Simulation summary

When ordered AgAl₀.₅Ga₀.₅Se₂ in I4̄, tetragonal (-0.8% biaxial strain in the (001) plane) is calculated with SCAN, the computed electronic band gap is 1.18 eV. We ran PBEsol+SOC on Au₂NiPd₃ in P4/mmm, tetragonal (on the lattice of Pd3NiCu2) and found that its total magnetic moment per atom is 0.15 μ_B/atom. We ran GGA-PBEsol on ordered TaPdGe₀.₅Si₀.₅ in Pmc2₁, orthorhombic and found that its Θ_D (elastic) is 338.8 K. When Rb2MoOCl5 in I4mm (on the lattice of K2MoOCl5) is calculated with HSE06 hybrid DFT, the computed electronic band gap is 2.61 eV. When YAlCl6 in C2 (+1% biaxial strain in the (001) plane) is calculated with PET-OMat-S+D3(BJ) (machine-learned potential), the average volume per atom is 26.4 A^3/atom. Experiment gives Co2GaMn (Fm-3m) a band gap of 0 eV (a metal, no gap). When Heusler Co₂GaMn is calculated with GGA-PBEsol, the computed electronic band gap is 0.00 eV. We ran AM05 on CoCuRuTa in Pmmm, orthorhombic and found that its formation enthalpy is -0.13 eV/atom. We ran vdW-DF-cx on ordered In₀.₅Al₁.₅NP in P3m1, trigonal and found that its computed electronic band gap is 0.00 eV. When InSbSe2 in R-3m is calculated with PET-OMat-S (machine-learned potential), the formation enthalpy is -0.31 eV/atom. When Cu2InGaS4 in I-42m (at 1.5 GPa) is calculated with mBJ, the hole effective mass m_h* harmonically averaged over directions is 0.704 m_0. We ran r2SCAN+D3(BJ) on CaO₆PbTe in P312, trigonal and found that its CBM effective mass is 0.42 m_0. We ran HSE06 hybrid DFT on Li₄O₅W in I4, tetragonal and found that its average volume per atom is 8.9 A^3/atom. Experimentally, KUO3 (Pm-3m) has an ordered moment of 0.2 μB (for U, roughly, at a low temperature, by neutron diffraction, on a powder). When KUO3 in Pm-3m is calculated with DFT-LDA, the largest atomic spin magnetic moment is 0.937 μB. We ran TPSSh on C₄H₅F₃O₃ in P1̄, triclinic (at 6 GPa) and found that its computed electronic band gap is 6.08 eV. We ran HSE06 hybrid DFT on open-framework Si (Si24) in Cmcm (+1.12% shear strain between [010] and [100]) and found that its mean NN distance is 2.336 Å, its shortest Si nearest-neighbour distance is 2.332 Å and its longest Si bond length in the first coordination shell is 2.372 Å. When ordered PbCd₀.₅Hg₀.₅Se₂ in I4̄2m, tetragonal is calculated with r2SCAN meta-GGA, the average volume per atom is 34.4 A^3/atom.